DFT results

DFT (r2SCAN) predicts that Nb-site Ti (Ti_Nb) in NbWMo [P3m1] (1 in 9) has a substitution energy E_sub of -0.06 eV.

MS2 predicts that Se-site I (I_Se) (site 2 of 2) in W₃VS₄Se₄ [P6̄m2] (25% I) has a density of states within about 0.4 eV of the Fermi energy of 0.264 states/eV per atom, a DOS spin polarization near EF of -20.72 %, a net magnetic moment of the simulation cell (spin only) of 0.816 Bohr magnetons and a largest local magnetic moment (spin contribution) of 0.772 Bohr magnetons.

GLLB-SC gives Ge₂SnN₄ [Cc] a conduction-band effective mass of 0.16 mₑ.

DFT-PBEsol gives WC-type molybdenum mononitride [P6̄m2] an average volume per atom of 9.9 Å³/atom. Experimentally, MoN (P63mc) has a volume of 10.01 Å³/atom (diffraction).

DFT (r2SCAN) gives the (001) surface of CsI3 [Pnma] (15.1 Å film) an EA of 4.04 eV.

DFT-PBEsol predicts that Ta-site W (W_Ta) (site 1 of 3) in Ta₃MoS₆ [R3] (16.7% W) has a lattice constant a of 5.649 Å, a c of 18.41 Å, an average nearest-neighbor distance at the 6-coordinate dopant site of 2.429 Å and a relative change in volume per atom of -1.103 %.

DFT (r2SCAN) predicts that a free-standing 2D crystal of Sn₃ZnO₄ [Pmm2] (2 layers) (remark: doubtful) has an E_vac − E_VBM of 4.95 eV.

SevenNet-0 (machine-learned potential) predicts that the (0001) surface of hcp Y [P63/mmc] (11.1 Å film) has a surface energy of 0.54 J m-2.